compound & symmetry & case & functional & remark & result & measured \\
\hline
HfSnS$_2$Se$_2$ & P2/m & (100) plane strained biaxially by +3%, remaining dimensions unchanged & HSE06 hybrid DFT & - & computed VBM–CBM gap 0.0 eV & - \\
SbP & - & 2D sheet, +1.5% equibiaxial in-plane strain & DFT (PBE) & doubtful & ionisation energy 4.4 eV & - \\
In$_2$Sb$_2$S$_3$Te$_3$ & Cm & - & DFT (PBEsol) & - & E$_f$ -0.2 eV per atom & - \\
ordered Si$_{0.5}$Ge$_{2.5}$N$_4$ & R$\bar{3}$m & under +2.25% shear between [11$\bar{2}$0] and [1$\bar{1}$00] & DFT (PBEsol) & - & nearest-neighbor distance averaged over all atoms 1.913 Å; d$_{min}$(Si–first shell) 1.915 Å; longest Si–neighbour distance in the first coordination sphere 1.929 Å & - \\
Ba$_2$LaNbO$_6$ & C2/m & [001] axis strained uniaxially by -1.5% & DFT (PBE) & - & elastic strain energy 1.775 meV/atom; axial stress under uniaxial loading (tensile positive) -2.231 GPa & - \\
LiMgCl$_2$ & P4/mmm & P = 10 GPa & DFT (PBEsol) & - & density of electronic states g(E) within roughly 0.2 eV on either side of the Fermi level 0.428 states/eV per atom; average Fermi velocity 4.243 10⁵ m/s; stiffness matrix element C11 156.6 GPa; stiffness matrix element C12 49.19 GPa; stiffness matrix element C13 9.58 GPa; stiffness matrix element C33 136.9 GPa & - \\
α′-Ag$_3$In & Pm$\bar{3}$m & - & DFT (PBEsol) & - & wavenumber of the lowest-lying optical phonon at the Brillouin zone centre (negative if imaginary) 97.22 cm^-1 & - \\
PtSi & Pnma & in the unit cell of NiSi & PET-OMat-S (machine-learned potential) & without LO-TO splitting & highest-frequency Γ mode without LO–TO splitting 543 cm^-1 & - \\
In2GaPAs2 & Immm & - & PET-OMat-S (machine-learned potential) & - & modulus of rigidity (Hill average) 23.89 GPa; VRH-averaged elastic modulus E 63.34 GPa; Poisson's ratio (Voigt–Reuss–Hill average) 0.325; polycrystalline longitudinal sound velocity 3.875 km/s; aggregate shear-wave velocity V$_S$ 1.971 km/s; Debye temperature from elastic wave velocities 236.1 K & - \\
MgCo3Ni3Sn6 & Cmm2 & - & DFT (PBE) & doubtful: it includes the strain energy of another functional's geometry & E$_f$ 0.1 eV per atom & - \\
Pb$_3$ZrNb$_2$O$_9$ & P4/mmm & biaxially strained by +1% in the (001) plane & r2SCAN meta-GGA & - & average volume per atom 14 Å3/atom & - \\
NiSnNb2O8 & C2/m & +0.5% biaxial strain in the (001) plane & DFT (PBE) & - & longest O–neighbour distance in the first coordination sphere 2.153 Å; strain perpendicular to the (001) plane -0.328 % & - \\
SnTeO$_4$ & Cmmm & - & LDA (VWN) & - & computed VBM–CBM gap 0.6 eV & - \\
rock salt CdS & Fm$\bar{3}$m & - & DFT (PBE) & - & average volume per atom 21 Å3/atom & CdS (F-43m): volume = 24.81 Å³/atom (diffraction) \\
ordered Sc$_{0.5}$Al$_{0.5}$N & C2/m & - & DFT (PBEsol) & without LO-TO splitting & highest-frequency Γ mode without LO–TO splitting 700 cm^-1 & - \\
Mn2CoPd & P4/mmm & - & DFT (PBEsol) & - & density of electronic states g(E) within roughly 0.2 eV on either side of the Fermi level 0.564 states/eV per atom; average Fermi velocity 3.275 10⁵ m/s; DOS spin polarization near E$_F$ 54.13 %; highest spin moment of any atom 3.440 Bohr magnetons & - \\
ordered Hf$_{0.25}$Zr$_{0.75}$O$_2$ & P$\bar{4}$m2 & biaxially strained by -0.8% in the (001) plane & DFT (PBE) & - & average volume per atom 11 Å3/atom & - \\
ZnTlGaO$_4$ & R3m & - & HSE06 hybrid DFT & - & computed min. direct gap 1.929 eV & - \\
InBP$_2$ & P$\bar{4}$m2 & biaxially strained by +1.5% in the (001) plane & r2SCAN meta-GGA & - & lattice constant a 3.647 Å; lattice parameter c 10.94 Å; volumetric mass density 4.280 g/cm^3; nearest-neighbor distance averaged over all atoms 2.239 Å; d$_{min}$(In–first shell) 2.465 Å; longest In–neighbour distance in the first coordination sphere 2.495 Å & - \\
Al5P3As2 & Imm2 & - & PET-OMAD-S+D3(BJ) (machine-learned potential) & - & Debye temperature from elastic wave velocities 437.4 K & - \\
Sc$_2$AlIn$_3$N$_6$ & C2/m & under +3.38% shear between [100] and [010] & GW (G₀W₀@PBEsol) & - & computed min. direct gap 2.995 eV & - \\
ScGaO$_3$ & P6$_3$/mmc & [0001] axis strained uniaxially by -2% & DFT (PBEsol) & - & elastic strain energy 2.668 meV/atom; axial stress under uniaxial loading (tensile positive) -3.713 GPa & - \\
RuWO$_5$ & Amm2 & - & DFT-LDA & - & Fermi-level density of states 0.245 states/eV per atom & - \\
Cs2AgInBr3Cl3 & Cmcm & - & DFT (PBEsol) & - & volumetric mass density 4.541 g/cm^3; nearest-neighbor distance averaged over all atoms 2.818 Å; lattice constant a 10.93 Å; unit-cell parameter b 10.76 Å; lattice parameter c 10.38 Å & - \\